First-principles data

crystal; space group; system; theory; remark; result; observed
bixbyite In2O3; Ia-3; -; LDA; -; "G (polycrystalline average) 63.6 GPa; polycrystalline Young's modulus E 170 GPa; isotropic Poisson's ratio 0.337; C11 257 GPa; C12 133 GPa; C13 133 GPa"; In2O3 (phase not stated): Young's modulus 160.03 GPa (film, 298 K, crystallised by plasma bombardment at -800 V bias, on glass, 30 nm indentation depth, nanoindentation)
CdYCsSe3; Cmcm; geometry optimized at the r²SCAN+rVV10 level; CAM-B3LYP; -; computed lowest direct bandgap 5.73 eV; optical gap 2.54 eV (for light along the 11.1 Å axis, at an unstated temperature, by optical absorption, on a single crystal)
chalcopyrite CuGaSe2; I-42d; -; revPBE; -; bulk modulus K 54 GPa; bulk modulus 71 GPa (chalcopyrite)
VCu2RbS4; Ama2; -; BLYP; -; enthalpy of formation -0.92 eV atom⁻¹; -
Cr5B3; I4/mcm; -; r2SCAN+D4; -; cell volume per atom 8.9 A^3/atom; volume 9.91 Å³/atom (diffraction)
zircon (ZrSiO4); -; -; rVV10; -; cell volume per atom 11.3 A^3/atom; volume 10.88 Å³/atom (diffraction)
cubic zirconium carbide; -; -; BLYP; -; enthalpy of formation -0.85 eV atom⁻¹; formation enthalpy -44.1 kcal/mol, or -0.956 eV/atom (298 K)
CsSnI3; Pnma; -; r2SCAN+rVV10, corrected for spin-orbit coupling; it relaxed far from the starting structure; computed band gap 0.49 eV; -
molybdenum pentafluoride; C2/m; -; BLYP; it relaxed far from the starting structure; "cell parameter a 14.208 angstrom; cell parameter along the b axis 20.071 angstrom; cell length c 10.542 angstrom; beta 76.83 deg"; a = 9.65, b = 14.245, c = 5.31 Å (293 K, powder XRD, on the paper's own axes)
rock-salt potassium chloride; -; -; LDA; -; cell parameter a 6.076 angstrom; a = 6.293 Å (sylvite)
wurtzite aluminum nitride; -; -; HSE06+D3; -; "cell parameter a 3.083 angstrom; cell length c 4.923 angstrom"; a = 3.11, c = 4.982 Å (fully relaxed)
rock-salt strontium telluride; Fm-3m; -; HSE06; -; cell parameter a 6.696 angstrom; a = 6.66 Å (NaCl type, 298 K)